orthorhombic Mo₃S₈Ta (Imm2, #44), uniaxially strained by -0.5% along [001]
functional: vdW-DF
average volume per atom: 20.1 Å³ per atom

orthorhombic CaF₂ (Pnma, #62)
functional: PET-MAD-S 1.6+D3(BJ) (machine-learned potential)
average volume per atom: 12.1 Å³ per atom
experimental value: CaF2 (Fm-3m): volume 13.59 Å³/atom (diffraction)

hexagonal Hg₂Th (P6₃/mmc, #194), biaxially strained by -3.6% in the (10-10) plane
functional: r²SCAN
average volume per atom: 25.0 Å³ per atom
experimental value: unstrained Hg2Th (P63/mmc): volume 25.12 Å³/atom (diffraction)

Sb2S3 (R-3m), +0.5% biaxial strain in the (0001) plane
functional: PBE+D3(BJ)
average volume per atom: 23.7 Å³ per atom
experimental value: unstrained Sb2S3 (Pnma): volume 24.22 Å³/atom (128 K, diffraction)

chalcopyrite AgGaSe₂ (I-42d, #122)
functional: PET-MAD-S 1.6+D3(BJ) (machine-learned potential)
average volume per atom: 24.4 Å³ per atom
experimental value: volume 24.42 Å³/atom (diffraction)

rhombohedral HgSSeZn (R3m, #160)
functional: PET-OMAD-S (machine-learned potential)
average volume per atom: 23.7 Å³ per atom

rock-salt AsB
functional: GFN1-xTB (tight binding)
average volume per atom: 11.5 Å³ per atom
experimental value: AsB (F-43m): volume 13.63 Å³/atom (diffraction)

hexagonal C₃NbTa₂ (P-6m2, #187)
functional: PET-OMAD-S (machine-learned potential)
average volume per atom: 11.3 Å³ per atom

tetragonal O₃SrTi (P4mm, #99)
functional: SevenNet-l3i5 (machine-learned potential)
average volume per atom: 12.4 Å³ per atom
experimental value: O3SrTi (Pm-3m): volume 11.91 Å³/atom (diffraction)

monoclinic Al₃NiRu₃ (Cm, #8)
functional: PBEsol
average volume per atom: 13.0 Å³ per atom

tetragonal CoNiSi₂ (P4mm, #99)
functional: PET-OMat-S (machine-learned potential)
average volume per atom: 11.5 Å³ per atom

löllingite (As₂Fe)
functional: PBE
average volume per atom: 15.4 Å³ per atom
experimental value: volume 15.23 Å³/atom (diffraction)

rhombohedral CuSbSe₂ (R3m, #160)
functional: PET-OMAD-S (machine-learned potential)
average volume per atom: 25.0 Å³ per atom

Pd2Si (Fm-3m)
functional: r²SCAN
average volume per atom: 15.3 Å³ per atom
experimental value: Pd2Si (P-62m): volume 13.94 Å³/atom (diffraction)

InSc2N3 (Immm)
functional: PBE
average volume per atom: 12.1 Å³ per atom

tetragonal CoO₄VZn (P4₁22, #91)
functional: PBE+U
average volume per atom: 10.9 Å³ per atom

MgSiSb2 (I-42d)
functional: LDA
average volume per atom: 29.3 Å³ per atom

hexagonal CuSbSr (P6₃/mmc, #194)
functional: r²SCAN
average volume per atom: 26.2 Å³ per atom

monoclinic AuGaGeTe₄ (C2, #5)
functional: PET-MAD-S 1.6 (machine-learned potential)
average volume per atom: 31.2 Å³ per atom

2H-I₂Pb (P-3m1, #164)
functional: PET-OMat-S+D3(BJ) (machine-learned potential)
average volume per atom: 41.8 Å³ per atom
experimental value: volume 41.79 Å³/atom (diffraction)

monoclinic AlO₃Sc (Cm, #8), uniaxially strained by -2.4% along [100]
functional: r²SCAN
average volume per atom: 10.6 Å³ per atom
experimental value: unstrained AlO3Sc (Pnma): volume 9.30 Å³/atom (diffraction)

Sn2Ge3SiN8 (Pm), +2% biaxial strain in the (001) plane
functional: PBE
average volume per atom: 14.0 Å³ per atom

TaNbN2 (Cm), +1.2% uniaxial strain along [001]
functional: LDA
average volume per atom: 11.1 Å³ per atom

cubic AuLi₂Sn (F-43m, #216), P = 6 GPa
functional: PBEsol
average volume per atom: 15.6 Å³ per atom
experimental value: AuLi2Sn (F-43m) at ambient pressure: volume 16.68 Å³/atom (diffraction)

orthorhombic Al₄CuTi (Amm2, #38), biaxially strained by +0.5% in the (001) plane
functional: CHGNet 0.3.0 (machine-learned potential)
average volume per atom: 15.1 Å³ per atom

Sr2Ga3Al5 (P2), at 2 GPa
functional: PBE+D3(BJ)
average volume per atom: 20.5 Å³ per atom

rhombohedral GeMg₂O₆W (R3, #146)
functional: MACE-MPA-0 (machine-learned potential)
average volume per atom: 11.7 Å³ per atom

TiCo2Al (P4/mmm), +2% biaxial strain in the (110) plane
functional: MACE-MPA-0 (machine-learned potential)
average volume per atom: 12.6 Å³ per atom

ZrCoBi (F-43m), -0.75% uniaxial strain along [110]
functional: LDA
average volume per atom: 18.9 Å³ per atom

PbSiC2 (Pmm2), at 0.5 GPa
functional: rev-vdW-DF2
average volume per atom: 15.6 Å³ per atom

hexagonal CN₂Nb₂Ti (P-6m2, #187)
functional: PBEsol
average volume per atom: 10.5 Å³ per atom

rhombohedral CrCuS₂ (R3m, #160), biaxially strained by -1% in the (0001) plane
functional: MACE-MPA-0 (machine-learned potential)
average volume per atom: 16.4 Å³ per atom
experimental value: unstrained CrCuS2 (R3m): volume 16.35 Å³/atom (diffraction)